Calculated properties

r²SCAN, at 300 K with vibrations run on LiAgO (I4/mmm) finished: r2SCAN volume at 300 K including vibrational effects = 13.45 Å^3/atom
r²SCAN, from the Fermi surface run on hexagonal FeCoAs (iron cobalt arsenide) (P-62m, No. 189) finished: average Drude plasma frequency = 1.10 eV
r²SCAN+rVV10 run on Cu2ZnSiS4 (Pc) finished: mean atomic volume = 18 Å^3/atom; vs experiment: Cu2ZnSiS4 (Pmn21): volume 18.26 Å³/atom (296 K, diffraction)
Boltzmann equation in r²SCAN run on CsGaS2-mC16 (C2/c, No. 15) finished: relative coherence contribution to the lattice thermal conductivity at 300 K (r2SCAN) = 6.49 %, κL,max/κL,min at 300 K (r2SCAN, BTE) = 7.68, minimum over directions of the lattice thermal conductivity κl at 300 K from r2SCAN Boltzmann transport = 0.46 W/(m K), mode-averaged phonon linewidth normalized by frequency at 300 K with the r2SCAN meta-GGA = 4.7 %, BTE-calculated mean phonon thermal conductivity κph at 300 K using the r²SCAN functional = 1.49 W/(m K)
r²SCAN run on monoclinic CaGa2O4, (10-2) facet finished: surface energy γ = 1.2 J m-2
r²SCAN+rVV10 run on wurtzite MgTe finished: phononic thermal conductivity κph parallel to the crystallographic a axis at 300 K from the BTE at the r2SCAN level = 12.61 W/(m K), lattice contribution to the thermal conductivity along b at 300 K (Boltzmann transport, r2SCAN meta-GGA) = 12.61 W/(m K), lattice thermal conductivity κL in the c direction at 300 K from the phonon BTE with the r2SCAN functional = 15.10 W/(m K), κ-weighted median phonon MFP (r2SCAN, BTE, 300 K) = 105.9 nm, isotope-pure κph at T = 300 K, averaged over directions (BTE, r2SCAN) = 14.02 W/(m K), proportion of heat-carrying phonon scattering due to four-phonon interactions in an r2SCAN BTE calculation at 300 K = 20.9 %
r²SCAN run on WC-type MoP finished: enthalpy of formation = -0.7 eV atom⁻¹
an optimally tuned hybrid (PBE-based) run on eulytine (Bi4Si3O12) finished: tuned percentage of short-range HF exchange = 27.5 %, position variance ⟨r²⟩ − ⟨r⟩² of the tuning Wannier function = 0.98 Å²
derived from Berry phases for the Born charges (r²SCAN+U) run on Ti2VO5 (C2/c) finished: maximum principal value of the vanadium Born effective charge tensor = 1.49 e
phonons alone in r²SCAN, at 300 K run on DyCd2 (P6/mmm) finished: electron λ_mfp (300 K, r2SCAN, any SOC correction applied) = 4.7 nm, ρph(300 K) from r2SCAN with any SOC correction = 29.03 micro-ohm cm
r²SCAN, with a whole hole run on monoclinic HfW2O8 (hafnium tungsten oxide) (C2/c, No. 15), element: O, hole: whole finished: first inflection point of the O K-edge with a full core hole = 530.9 eV, full-core-hole first-peak position in O 1s XAS = 531.8 eV, X-ray absorption cross section at the first maximum of the oxygen K edge in the full-core-hole approximation = 0.858 Mb, O K-edge XANES main peak position with a full core hole = 535.3 eV
r²SCAN run on orthorhombic SrO2 (strontium oxide) (Immm, No. 71) finished: computed energy band gap = 2.7 eV
r²SCAN run on orthorhombic CaZnO2 (calcium zinc oxide) (Pna21, No. 33) finished: bulk modulus B = 87 GPa
r²SCAN run on Li2EuGeSe4 (I-42m) finished: mean atomic volume = 24 Å^3/atom
r²SCAN's bands fitted to HSE06's (with spin-orbit coupling) run on MgZnTeS (R3m) finished: bandgap of the input band structure (HSE06 with SOC) = 2.12 eV
r²SCAN run on monoclinic Ca3IrSi3 (calcium iridium silicide) (Cm, No. 8), spin-restricted finished: enthalpy of formation = -0.7 eV atom⁻¹
Boltzmann equation in r²SCAN run on SrBi2O6 (P-31m) finished: fractional contribution of intermode tunnelling to κph at T = 300 K from the phonon Boltzmann equation in r2SCAN = 2.58 %, κL,max/κL,min at 300 K (r2SCAN, BTE) = 1.89, minimum over directions of the lattice thermal conductivity κl at 300 K from r2SCAN Boltzmann transport = 3.61 W/(m K), r2SCAN BTE mode-averaged phonon linewidth normalized by frequency at 300 K = 1.34 %, Tr(κL)/3 (r2SCAN, T = 300 K) = 5.75 W/(m K)
r²SCAN+rVV10 run on tetragonal ThP2S6 (P42/m, No. 84) finished: computed energy band gap = 2.9 eV
r²SCAN run on tetragonal LaAuO (lanthanum gold oxide) (P4/nmm, No. 129) finished: bulk modulus B = 79 GPa
r²SCAN run on cubic Li-Pa-Pd compound LiPaPd6 (Fm-3m, No. 225) finished: enthalpy of formation = -0.6 eV atom⁻¹
DD-RSH-CAM with spin-orbit coupling run on tetragonal Ba3SiO5 (I4/mcm, No. 140) finished: computed energy band gap = 6.5 eV
r²SCAN run on TiNiSi-type YPdAl finished: enthalpy of formation = -0.9 eV atom⁻¹
DD-r²SCANH with spin-orbit coupling run on clinopyroxene MgGeO3 (C2/c, No. 15) finished: computed energy band gap = 6.4 eV; vs experiment: MgGeO3 (Pbca): optical gap 5.68 eV (polycrystal, 295 K, diffuse reflectance)
r²SCAN+rVV10 run on tetragonal Cs2CdGeTe4 (I-42m, No. 121) finished: mean atomic volume = 38 Å^3/atom